Computed values

MoVSe2Te2 [P3m1] by PBE+D3(BJ) => volume 21.8 Å³ per atom
InCu2GaO4 [P-3m1] by PBEsol => volume 12.3 Å³ per atom
Pb2Pd3Ge [R-3m] by SevenNet-0 (machine-learned potential) => volume 19.7 Å³ per atom
BiCoMg2O6 [Cmcm] by PBE+U => volume 13.2 Å³ per atom
ZrSi2O6 [C2] by PBE => volume 16.4 Å³ per atom
Mg2SSe [P3m1] by PBEsol+U => volume 24.3 Å³ per atom
VTi2HfO8 [P-4m2], +3.6% isotropic strain within the (001) plane by PET-OMat-S (machine-learned potential) => volume 12.6 Å³ per atom
GeSc2Se2Te2 [I-4m2] by LDA => volume 24.6 Å³ per atom
ReMo3S4Se4 [P-6m2] by PBE+D3(BJ) => volume 18.5 Å³ per atom
Sn2AuPd [P-3m1], ε_[0001] = +1%, uniaxial by LAK => volume 23.0 Å³ per atom
NbTaNa2O6 [P4/mmm] by RPBE => volume 12.8 Å³ per atom
Lu3InS4 [Pm-3m] by SevenNet-0 (machine-learned potential) => volume 20.5 Å³ per atom
B2NAs [P-6m2] by GFN1-xTB (tight binding) (remark: doubtful: it relaxed to a cell whose proportions differ from the given one's by over 8%) => volume 12.3 Å³ per atom
SnZrSr2O6 [P4/mmm], under 3 GPa by rigid-ion Morse (force field) => volume 13.7 Å³ per atom
Ta3Mo3C4Si2 [P-3m1] by PBE => volume 12.5 Å³ per atom
AgInNF [R3m] by PBE+D3(BJ) => volume 14.7 Å³ per atom
Al4P2AsSb [Pmm2], -3% isotropic strain within the (010) plane by GFN1-xTB (tight binding) => volume 21.4 Å³ per atom
SiGe7 [P-43m], -1.6% isotropic strain within the (111) plane by LDA => volume 20.9 Å³ per atom
hexagonal Rb3Sb [P63/mmc] by PBEsol => volume 47.7 Å³ per atom
Ga3Hf5 [P6_3/mcm], +1.2% isotropic strain within the (0001) plane by PET-MAD-S 1.6 (machine-learned potential) => volume 19.9 Å³ per atom; vs experimental value: unstrained Ga3Hf5 (P63/mcm): volume 19.48 Å³/atom (diffraction)
Pb2SnSe3 [P-3m1], at 3 GPa by PBE => volume 27.7 Å³ per atom
GeSi3O8 [C2/m], +1% biaxial strain in the (100) plane by PET-MAD-S 1.6 (machine-learned potential) => volume 8.3 Å³ per atom
TaVNb2O10 [P1] by MACE-MPA-0 (machine-learned potential) => volume 14.1 Å³ per atom
FeBC [P6_3mc] by PBE => volume 8.1 Å³ per atom
ScPb2SbO6 [Amm2] by RPBE => volume 14.7 Å³ per atom
TiHfSr2O6 [I4/m], -3% isotropic strain within the (001) plane by PBEsol => volume 12.1 Å³ per atom
AlGa5As5Sb [P3m1] by PBEsol => volume 23.7 Å³ per atom
VTiPb2S6 [Pmm2], +0.8% isotropic strain within the (001) plane by PET-OMat-S (machine-learned potential) (remark: doubtful: it relaxed to a cell whose proportions differ from the given one's by over 8%) => volume 24.8 Å³ per atom
InAsO4 [P3_121] by SevenNet-0+D3(BJ) (machine-learned potential) => volume 15.0 Å³ per atom
In6P5As [Cm], ε_[001] = -1%, uniaxial by GFN1-xTB (tight binding) => volume 26.7 Å³ per atom
KLiTa2O6 [Cmmm] by PBE => volume 12.7 Å³ per atom
SnHfNO [R3m] by PBE => volume 16.3 Å³ per atom